GdScO3 (Pnma): calculated and measured properties

Lattice thermal conductivity at 300 K: lab: 3.5 W/(m K) (thermal conductivity, 350 K, 3-omega) | calculated: DFT (r2SCAN) 4 W/(m K)
Thermal expansion at 300 K: lab: 10.2 10⁻⁶/K (orthorhombic perovskite, 298 to 1273 K, X-ray diffraction); 10.9 10⁻⁶/K (orthorhombic perovskite, single crystal) | calculated: r2SCAN, quasi-harmonic to first order 7.6 10⁻⁶/K; hybrid DFT (HSE06) 8 10⁻⁶/K; hybrid HSE06, quasi-harmonic to first order 7.7 10⁻⁶/K; DFT (r2SCAN) 7.6 10⁻⁶/K
Highest zone-center phonon (calculated without LO-TO splitting): lab: 669 cm⁻¹ (single crystal, polarized Raman scattering at room temperature) | calculated: DFT-PBEsol 654.3 cm⁻¹; SevenNet-l3i5 (machine-learned potential) 633.8 cm⁻¹; MACE-MPA-0 (machine-learned potential) 628.6 cm⁻¹; hybrid DFT (HSE06) 669.4 cm⁻¹; rigid-ion Morse (force field) 732.3 cm⁻¹; HISS 688.6 cm⁻¹; DFT (r2SCAN) 663 cm⁻¹
Density: lab: 6.638 g/cm³ (perovskite, from unit-cell volume) | calculated: r2SCAN+rVV10 6.7 g/cm³; DFT (r2SCAN) 6.64 g/cm³; DFT-PBE 6.492 g/cm³; BEEF-vdW 6.44 g/cm³; hybrid DFT (HSE06) 6.65 g/cm³; DFT-PBEsol 6.758 g/cm³
Longitudinal speed of sound: lab: 6.57 km/s (averaged as for a polycrystal, from the elastic constants) | calculated: DFT (r2SCAN) 6.669 km/s; DFT-PBEsol 6.531 km/s; SevenNet-l3i5+D3(BJ) (machine-learned potential) 6.314 km/s
Volume: lab: 12.47 Å³/atom (diffraction) | calculated: rev-vdW-DF2 12.53 Å³/atom; PBE0 12.5 Å³/atom; hybrid DFT (HSE06) 12.5 Å³/atom; vdW-DF2 13.34 Å³/atom; AM05 12.35 Å³/atom; PBE+U 12.84 Å³/atom; DFT-PBEsol 12.3 Å³/atom; DFT-PBE 12.75 Å³/atom; HSE06+D3 12.16 Å³/atom; HISS 12.42 Å³/atom; DFT (r2SCAN) 12.51 Å³/atom; r2SCAN+D4 12.42 Å³/atom; DFT (LDA) 11.94 Å³/atom; r2SCAN+rVV10 12.41 Å³/atom
Static dielectric constant: lab: 21 (orthorhombic perovskite, single crystal, 298 K); 23.8 (capacitance at room temperature) | calculated: PBE0 25.3; revPBE 33.9; DFT (LDA) 26.4; PBE+D3 28.6; hybrid DFT (HSE06) 25.4; B3LYP 27.6; HSE06+D3 23; DFT-PBE 31.3; r2SCAN+D4, with HSE06's ε∞ 25.3; r2SCAN+rVV10, with HSE06's ε∞ 24.7; BLYP 33.5; DFT-PBEsol 28.1; HSEsol 23.7; RPBE 35